Simulation summary

[r²SCAN+rVV10] TaWCo4 (10-10) (space group P63mc, #186), 8.1 Å thin film: density of states within about 0.2 eV of the Fermi level = 1.331 states/eV per atom
[HSE06] ZnTe (space group P6422), Nb substituting for Zn, 1 in 12: calculated widest gap near the Fermi level = 1.076 eV, calculated gap between filled and empty levels = 1.076 eV, net spin moment of the cell = 3 μB, largest spin moment on one atom = 2.134 μB; vs experiment: undoped ZnTe (F-43m): band gap = 2.39 eV (2 K)